DFT results

PBEsol run on tetragonal ZrCdIn2 in P4/mmm (remark: without LO-TO splitting) finished: highest optical phonon frequency at Γ = 188 cm⁻¹
HSE06 run on tetragonal CaZrPt2Sn in I-4m2 (remark: without LO-TO splitting) finished: highest optical phonon frequency at Γ = 216 cm⁻¹
PBEsol run on orthorhombic In4PAsSb2 in Pmm2, (001) plane strained biaxially by +1% (remark: without LO-TO splitting) finished: highest optical phonon frequency at Γ = 275 cm⁻¹
PET-OMAD-S (machine-learned potential) run on trigonal BaSrAg2Sb2 in P-3m1 (remark: without LO-TO splitting) finished: highest optical phonon frequency at Γ = 155 cm⁻¹
PET-MAD-S 1.6 (machine-learned potential) run on hexagonal Zr3Ti3Ge2As in P-62m (remark: without LO-TO splitting) finished: highest optical phonon frequency at Γ = 286 cm⁻¹
HSE06 run on Sr2Ag in Pnnm (remark: without LO-TO splitting) finished: highest optical phonon frequency at Γ = 119 cm⁻¹
r2SCAN+D3(BJ) run on trigonal PtSnTe3S in P3m1, -0.5% [11-20] uniaxial strain (remark: without LO-TO splitting) finished: highest optical phonon frequency at Γ = 251 cm⁻¹
rVV10 run on monoclinic TeSe2 in C2, -3% [010] uniaxial strain (remark: doubtful: it relaxed to a cell whose proportions differ from the given one's by over 8%; without LO-TO splitting) finished: highest optical phonon frequency at Γ = 164 cm⁻¹
HSE06 run on cubic AlRhPdZn in F-43m (remark: without LO-TO splitting) finished: highest optical phonon frequency at Γ = 276 cm⁻¹
r²SCAN run on tetragonal Hf2Sn in I4/mmm, in the Ti2Sn lattice (remark: without LO-TO splitting) finished: highest optical phonon frequency at Γ = 199 cm⁻¹
AM05 run on rhombohedral Ca2LaBiO6 in R-3 (remark: without LO-TO splitting) finished: highest optical phonon frequency at Γ = 580 cm⁻¹
PET-MAD-S 1.6 (machine-learned potential) run on tetragonal Li2TlPO4 in I-42m, -1% [100] uniaxial strain (remark: without LO-TO splitting) finished: highest optical phonon frequency at Γ = 966 cm⁻¹
r2SCAN+D3(BJ) run on rhombohedral AsAt3 in R-3, P = 3 GPa (remark: without LO-TO splitting) finished: highest optical phonon frequency at Γ = 188 cm⁻¹
PBEsol run on monoclinic TiSi3O8 in P2/m (remark: without LO-TO splitting) finished: highest optical phonon frequency at Γ = 926 cm⁻¹
r²SCAN run on rhombohedral CsAcOSe in R3m (remark: without LO-TO splitting) finished: highest optical phonon frequency at Γ = 280 cm⁻¹
PBEsol run on cubic MgTiAuZn in F-43m, in the MgZrAuZn lattice (remark: without LO-TO splitting) finished: highest optical phonon frequency at Γ = 232 cm⁻¹
r²SCAN run on orthorhombic Nb5Pt in Cmmm (remark: without LO-TO splitting) finished: highest optical phonon frequency at Γ = 241 cm⁻¹
PBEsol run on wurtzite InP in P63mc (remark: without LO-TO splitting) finished: highest optical phonon frequency at Γ = 327 cm⁻¹ [experiment: InP (F-43m): highest zone-centre phonon = 304 cm⁻¹ (at room temperature, by Raman scattering, on a single crystal)]
PBEsol run on tetragonal SnTiGe2Te2 in P4mm, +1.2% [001] uniaxial strain (remark: without LO-TO splitting) finished: highest optical phonon frequency at Γ = 212 cm⁻¹
LDA run on tetragonal Si3CGe2 in I-4m2 (remark: without LO-TO splitting) finished: highest optical phonon frequency at Γ = 591 cm⁻¹
PET-MAD-S 1.6 (machine-learned potential) run on orthorhombic In4P3Sb in Amm2, +1.5% (100) biaxial strain, out-of-plane dimension fixed (remark: without LO-TO splitting) finished: highest optical phonon frequency at Γ = 295 cm⁻¹
HSE06 run on monoclinic Pb5Si3 in Cm (remark: without LO-TO splitting) finished: highest optical phonon frequency at Γ = 302 cm⁻¹
PET-OMat-S (machine-learned potential) run on hexagonal AgF in P6_3/mmc, (0001) plane strained biaxially by -1.2% (remark: without LO-TO splitting) finished: highest optical phonon frequency at Γ = 296 cm⁻¹
PET-MAD-S 1.6 (machine-learned potential) run on tetragonal BaInGa3 in I-4m2 (remark: without LO-TO splitting) finished: highest optical phonon frequency at Γ = 200 cm⁻¹
HSE06 run on cubic Hf4N in Pm-3m, -2.25% [001] uniaxial strain (remark: without LO-TO splitting) finished: highest optical phonon frequency at Γ = 528 cm⁻¹
r²SCAN run on Hg3ZnS4 in Amm2, at 2 GPa (remark: without LO-TO splitting) finished: highest optical phonon frequency at Γ = 317 cm⁻¹
HSE06 run on tetragonal CsMg4PAs2 in P4/mmm (remark: without LO-TO splitting) finished: highest optical phonon frequency at Γ = 324 cm⁻¹
PBEsol run on tetragonal SrNiSi in P4/nmm, +1% (001) biaxial strain, out-of-plane dimension fixed (remark: without LO-TO splitting) finished: highest optical phonon frequency at Γ = 353 cm⁻¹
Hartree-Fock run on Pb2Sb2O7 in C2/m (remark: without LO-TO splitting) finished: highest optical phonon frequency at Γ = 916 cm⁻¹
rev-vdW-DF2 run on tetragonal SnZrSe4 in I-4 (remark: without LO-TO splitting) finished: highest optical phonon frequency at Γ = 263 cm⁻¹
PBEsol run on tetragonal KAlS2 in I-4m2 (remark: without LO-TO splitting) finished: highest optical phonon frequency at Γ = 493 cm⁻¹
PBEsol run on rhombohedral ZrNbC2 in R3m (remark: without LO-TO splitting) finished: highest optical phonon frequency at Γ = 668 cm⁻¹